DFT results

[HSE06] PbCs2F6 in P-3m1, at 6 GPa: calculated minimum vertical band gap = 5.952 eV
[HSE06] ZnCaOTe in P63mc: calculated minimum vertical band gap = 2.405 eV
[r2SCAN+rVV10+SOC] ScGa4AlAs6 in P3m1: calculated minimum vertical band gap = 1.155 eV
[HSE06] ZnCdMg2O4 in Cm: calculated minimum vertical band gap = 2.964 eV
[TASK] lanthanum zirconate in C2/m: calculated minimum vertical band gap = 6.141 eV
[DD-RSH-CAM] Zn3S2Te in I-4m2, -1% [001] uniaxial strain: calculated minimum vertical band gap = 2.524 eV
[r2SCAN0] ZnLiPSe4 in I-4: calculated minimum vertical band gap = 4.023 eV
[GW (G0W0@HSE06)] Zn3CdO2S2 in C2, +2% biaxial strain in the (001) plane: calculated minimum vertical band gap = 2.499 eV
[r2SCAN] chalcopyrite-type CuPN2, -2.4% isotropic strain within the (110) plane: calculated minimum vertical band gap = 2.335 eV
[HSE06] Ga4AlAs2Sb3 in Imm2: calculated minimum vertical band gap = 0.767 eV, reciprocal of the direction-averaged inverse hole effective mass = 0.119 m₀
[DD-RSH-CAM] Pt2HfSe6 in R-3: calculated minimum vertical band gap = 1.567 eV
[r2SCAN+D4] GaTlSSe in R3m: calculated minimum vertical band gap = 0.410 eV
[HISS] SnPb4S4Se in R-3m, (0001) in-plane biaxial strain of +2%, no out-of-plane cell relaxation: calculated minimum vertical band gap = 0.864 eV, strain energy E_s = 8.459 meV/atom, mean in-plane stress σ_∥ (positive = tensile) = 2.464 GPa
[PBEsol] YIn3Sb2S6 in Cm: calculated minimum vertical band gap = 1.002 eV
[r2SCAN] Pd2Ti2GeSi in R3m, (0001) in-plane biaxial strain of +2.4%, no out-of-plane cell relaxation: calculated minimum vertical band gap = 1.259 eV
[evGW0@r2SCAN] YScO3 in P21/m: calculated minimum vertical band gap = 6.052 eV
[HSE06] Zn3HgCd2S6 in P3m1, -2% isotropic strain within the (10-10) plane: calculated minimum vertical band gap = 1.905 eV
[RS-DDH] Ba2CaZnC4O12 in Pm: calculated minimum vertical band gap = 7.546 eV
[HSE06] MgAg2GeS4 in P-42m, on the lattice of MgAg2SnS4: calculated minimum vertical band gap = 1.826 eV
[r2SCAN] Li2MgZnN2 in R3m, +3% shear strain between [11-20] and [1-100]: calculated minimum vertical band gap = 1.828 eV
[HISS] LiC2HO2 in P-1, uniaxially strained by +3% along [100], zero transverse strain: calculated minimum vertical band gap = 5.313 eV
[DSH] scandium orthophosphate in P21/c, with the lattice vectors of ScSbO4: calculated minimum vertical band gap = 5.068 eV
[PBEsol] InBAl2Sb4 in I-4: calculated minimum vertical band gap = 0.522 eV
[PBE0] wurtzite aluminum nitride, +2.25% shear, axes [0001] and [1-100]: calculated minimum vertical band gap = 6.481 eV [observed: unstrained AlN (adamantine, P63mc): band gap = 6.2 eV (300 K)]
[r2SCAN+rVV10] Nb2RuNiSn2 in I-42d: calculated minimum vertical band gap = 0.652 eV
[DD-RSH-CAM] Na2CdO2 in I4/mmm: calculated minimum vertical band gap = 4.105 eV
[MS1] Cs2PdSe2 in Immm, on the lattice of Cs2PdS2: calculated minimum vertical band gap = 1.882 eV
[B1WC] In2SbGaAlAs5 in Cm, +4.5% uniaxial strain along [001], other dimensions held: calculated minimum vertical band gap = 1.183 eV
[DD-RSH-CAM] BiInS3 in P21/m, +1.6% biaxial strain in the (010) plane, other dimensions held: calculated minimum vertical band gap = 2.407 eV [observed: BiInS3 (Pnma): band gap = 1.3 eV (film, 500 nm, optical absorption)]
[r2SCAN] Ca2Cs4Te3S in Cm: calculated minimum vertical band gap = 2.991 eV
[PBEsol] NaCsGe2F6 in Pm: calculated minimum vertical band gap = 3.781 eV
[HSE06] Mn2La2O3Te2 in I4/mmm, -2.4% isotropic strain within the (100) plane: calculated minimum vertical band gap = 2.177 eV, strain energy E_s = 9.656 meV/atom, mean in-plane stress σ_∥ (positive = tensile) = -3.298 GPa